Computed values

Ba1 Cu2 O8 P2 [P-1] was studied in hybrid DFT (HSE06), where its sizes of the largest moments within atomic spheres (Cu) equals 0.78 μB.
CaLaMnNbO6 [Pc] was studied in hybrid DFT (HSE06), where its sizes of the largest moments within atomic spheres (Mn) equals 4.00 μB.
Within hybrid DFT (HSE06), Te1 Y1 [P6$_3$/mmc] is found to have a sizes of the largest moments within atomic spheres (Y) of 0.24 μB.
F6 Mo1 Sr1 [R-3] was studied in hybrid DFT (HSE06), where its sizes of the largest moments within atomic spheres (Mo) equals 1.12 μB.
K5UO5 [C2/m] was studied in hybrid DFT (HSE06), where its sizes of the largest moments within atomic spheres (U) equals 0.88 μB.
Within hybrid DFT (HSE06), Ca2 O6 V1 W1 [C2/m] is found to have a sizes of the largest moments within atomic spheres (V) of 1.98 μB.
Ba2 Cu3 O6 Sm1 [P4/mmm] was studied in hybrid DFT (HSE06) (remark: 4f moments left out), where its sizes of the largest moments within atomic spheres (Cu) equals 0.67 μB.
Within hybrid DFT (HSE06), Ni1 S4 Ti2 [C2/m] is found to have a sizes of the largest moments within atomic spheres (Ni) of 1.40 μB and a sizes of the largest moments within atomic spheres (Ti) of 0.64 μB.
Ag4 Co2 F9 [C2/c] was studied in hybrid DFT (HSE06), where its sizes of the largest moments within atomic spheres (Co) equals 2.91 μB.
Within hybrid DFT (HSE06), In1 O6 Ra2 Zr1 [Fm-3m] is found to have a sizes of the largest moments within atomic spheres (O) of 0.18 μB.
Within hybrid DFT (HSE06), Cr1 F6 Li2 Tl1 [C2/c] is found to have a sizes of the largest moments within atomic spheres (Cr) of 2.42 μB.
Co3TeO6 [C2/c] was studied in hybrid DFT (HSE06), where its sizes of the largest moments within atomic spheres (Co) equals 2.61 μB. When Co3TeO6 (R3) is measured, the ordered moment is 2.87 μB (for Co, 1.5 K, neutron powder diffraction).
Ag1 S4 Ti2 [C2/m] was studied in hybrid DFT (HSE06), where its sizes of the largest moments within atomic spheres (Ti) equals 0.55 μB.
Within hybrid DFT (HSE06), Ag1 Nb4 S8 [R3m] is found to have a sizes of the largest moments within atomic spheres (Nb) of 0.54 μB.
Within hybrid DFT (HSE06), Co3 Cs2 F12 Sr1 [C2/m] is found to have a sizes of the largest moments within atomic spheres (Co) of 3.16 μB and a sizes of the largest moments within atomic spheres (F) of 0.14 μB.
Within hybrid DFT (HSE06), BiNiO3 [R3] is found to have a sizes of the largest moments within atomic spheres (Ni) of 1.49 μB. In experiments on BiNiO3 (P-1), the ordered moment is 1.76 μB (for Ni, 5 K, neutron powder diffraction).